{"formula": "LaSb₂As₃", "sg": "Amm2, #38", "case": "under +1.5% of biaxial strain in the (10-10) plane (on the ordered crystal's own axes)", "xc": "DFT (LDA)", "DOS near E_F (about ±0.4 eV) [states/eV per atom]": 0.430}
{"formula": "ordered In₀.₂Ga₀.₄Al₀.₄As", "sg": "Imm2, #44", "case": "(010) slab, 8.1 Å film", "xc": "DFT (LDA)", "ionization potential [eV]": 5.2}
{"formula": "PbSbAsO₆", "sg": "P312, #149", "xc": "HSE06@PBE", "theoretical energy gap [eV]": 3.2}
{"formula": "YNiPt₄", "sg": "Cmmm, #65", "xc": "DFT-PBEsol", "DOS near E_F (about ±0.4 eV) [states/eV per atom]": 0.805, "ΔH_mix relative to YNi₅ (P6/mmm) and YPt₅ (P6/mmm) [meV atom⁻¹]": -58.49}
{"formula": "TiSi", "case": "thin film exposing the (010) face, about 10 Å thick, with Hf for the outermost Ti", "xc": "DFT (LDA)", "DOS near E_F (about ±0.2 eV) [states/eV per atom]": 0.587}
{"formula": "ordered Cs₀.₅Rb₀.₅Na₂BO₃", "sg": "Pmm2, #25", "xc": "MACE-MPA-0 (machine-learned potential)", "modulus of rigidity (Hill average) [GPa]": 19.81, "Hill Young's modulus E_H [GPa]": 51.57, "highest phonon frequency at q = 0 for the cell used in the calculation [1/cm]": 1158, "ΔH_mix relative to CsNa₂BO₃ (Pmmn) and RbNa₂BO₃ (Pmmn) [meV atom⁻¹]": 1.531, "polycrystalline Poisson's ratio ν (Hill average)": 0.301, "isotropic aggregate V_P [km/s]": 4.497}
{"formula": "ordered Ta₀.₂₅Nb₀.₇₅AsP", "sg": "Cm, #8", "xc": "DFT-PBE", "DOS near E_F (about ±0.4 eV) [states/eV per atom]": 0.151, "ΔH_mix relative to NbAsP (Cm) and TaAsP (Cm) [meV atom⁻¹]": -4.479}
{"formula": "TaNbO₅", "sg": "P2₁/m, #11", "case": "(010) slab, 3.8 Å film", "xc": "MACE-MPA-0+D3(BJ) (machine-learned potential)", "surface formation energy [J m⁻²]": 0.7}
{"formula": "PtPdGe₂", "sg": "Pmn2₁, #31", "xc": "DFT-PBEsol", "DOS near E_F (about ±0.2 eV) [states/eV per atom]": 0.254}
{"formula": "Sb₃Ga₃Se₆Te₂S", "case": "ultrathin sheet", "xc": "DFT-PBE", "remark": "doubtful", "ionization potential [eV]": 4.5}
{"formula": "Pt₃CoSi₄", "sg": "P2₁/m, #11", "xc": "SevenNet-0 (machine-learned potential)", "bulk modulus B_0 [GPa]": 168}
{"formula": "TaNbP2", "sg": "Cm", "xc": "r2SCAN+SOC", "DOS near E_F (about ±0.4 eV) [states/eV per atom]": 0.182}
{"formula": "fcc Ca", "sg": "Fm3̄m, #225", "xc": "PBEsol+D3(BJ)", "DOS near E_F (about ±0.4 eV) [states/eV per atom]": 1.143, "intraband plasma frequency ω_p (isotropic average) [eV]": 3.765, "directionally averaged resistivity–mean free path product [10⁻¹⁶ Ω m²]": 12.18}
{"formula": "ordered Hf₀.₅Zr₀.₅SiO₄", "sg": "I4̄m2, #119", "case": "Al on the Si site (Al_{Si}) (site 2 of 2), 1 in 6", "xc": "mBJ", "remark": "doubtful", "net spin magnetisation per cell [μB]": 1, "largest atomic spin magnetic moment [μB]": 0.212}
{"formula": "IrSn₂", "sg": "Fm3̄m, #225", "experimental value": "volume = 21.22 Å³/atom (diffraction)", "xc": "DFT-PBEsol", "cell volume per atom [Å3/atom]": 21}
{"formula": "YGaAl₄N₆", "sg": "Cm, #8", "case": "neutral N monovacancy (V_{N}) (site 1 of 6), 36-atom cell", "xc": "DFT-PBEsol", "net spin magnetisation per cell [μB]": 1, "largest atomic spin magnetic moment [μB]": 0.168}
{"formula": "ordered Sn₀.₁₂₅Si₀.₂₅Ge₀.₆₂₅", "sg": "P4̄2m, #111", "xc": "GFN1-xTB (tight binding)", "DOS near E_F (about ±0.4 eV) [states/eV per atom]": 0.073}
{"formula": "tetragonal YBa₂Cu₃O₆", "case": "C on the O site (C_{O}) (6-fold site), 16.7% C", "xc": "DFT-r2SCAN", "lattice parameter c [angstrom]": 12.36, "mean dopant-site bond length (CN = 2) [angstrom]": 1.873, "volumetric strain based on volume per atom [%]": 3.626}
{"formula": "MgMn6AlGa2As3", "sg": "P-6m2", "xc": "DFT (LDA)", "remark": "doubtful: it includes the strain energy of another functional's geometry", "ΔH_mix relative to MgMn₆Ga₃As₃ (P6̄m2) and MgMn₆Al₃As₃ (P6̄m2) [meV atom⁻¹]": 1.292}
{"formula": "NaCu₇O₄", "sg": "C2/m, #12", "xc": "DFT-PBEsol", "unit cell dimension a [angstrom]": 6.183, "unit-cell edge length b [angstrom]": 5.950, "lattice parameter c [angstrom]": 8.727}
{"formula": "L11 CoPt", "case": "(112̄0) slab, 9.3 Å film", "xc": "DFT-PBEsol", "WF [eV]": 4.8}
{"formula": "ordered Cd₀.₅Hg₀.₅S", "sg": "P3m1, #156", "case": "(112̄0) slab, 8.3 Å film", "xc": "DFT-HSE06", "conduction band minimum below the vacuum level [eV]": 4.2}
{"formula": "hexagonal NbSi₂", "case": "Ta on the Nb site (Ta_{Nb}), 16.7% Ta", "xc": "DFT-r2SCAN", "unit cell dimension a [angstrom]": 4.792, "lattice parameter c [angstrom]": 6.572, "mean dopant-site bond length (CN = 10) [angstrom]": 2.705, "volumetric strain based on volume per atom [%]": -0.123}
{"formula": "Hf4CN3", "sg": "Pm-3m", "case": "neutral N-on-C antisite, 32-atom cell", "xc": "DFT-PBE", "DOS near E_F (about ±0.4 eV) [states/eV per atom]": 0.288}
{"formula": "ordered W₀.₅Mo₀.₅SeTe", "sg": "P3m1, #156", "case": "neutral Se monovacancy (V_{Se}) (site 3 of 4), 36-atom cell", "xc": "rev-vdW-DF2", "theoretical energy gap between occupied and unoccupied states [eV]": 0.000}
{"formula": "ordered Mg₀.₅Hg₀.₅S", "sg": "R3m, #160", "case": "(112̄0) slab, 8.3 Å film", "xc": "DFT-PBE", "conduction band minimum below the vacuum level [eV]": 4.4}
{"formula": "ordered Zr₀.₅Ti₀.₅Si", "sg": "P2₁/m, #11", "case": "(010) slab, 7.4 Å film", "xc": "DFT (LDA)", "remark": "doubtful: it includes the strain energy of another functional's geometry", "surface formation energy [J m⁻²]": 2.2}
{"formula": "ScGaAlInO₆", "sg": "R3, #146", "xc": "DFT (LDA)", "modulus of rigidity (Hill average) [GPa]": 96.23, "Hill Young's modulus E_H [GPa]": 251.0, "stiffness matrix element C11 [GPa]": 371.1, "stiffness matrix element C12 [GPa]": 174.8, "stiffness matrix element C13 [GPa]": 135.7, "stiffness matrix element C33 [GPa]": 306.2}
{"formula": "AlN", "sg": "F4̄3m, #216", "case": "(110) slab, 9.3 Å film", "xc": "DFT-r2SCAN", "surface formation energy [J m⁻²]": 2.5}
{"formula": "KAgSb₂S₄", "sg": "C2, #5", "xc": "DFT-PBEsol", "remark": "doubtful: the cell and its end members may not have kept one structure", "ΔH_mix relative to KSbS₂ (C2/c) and AgSbS₂ (C2/c) [meV atom⁻¹]": 41.11}
{"formula": "SnO₂", "case": "thin film exposing the (100) face, about 12 Å thick, with S for the outermost O", "xc": "DFT-HSE06", "ionization potential [eV]": 6.6}
{"formula": "Na₄SnS₄", "sg": "P4̄2₁c, #114", "xc": "DFT-PBEsol", "cell volume per atom [Å3/atom]": 23}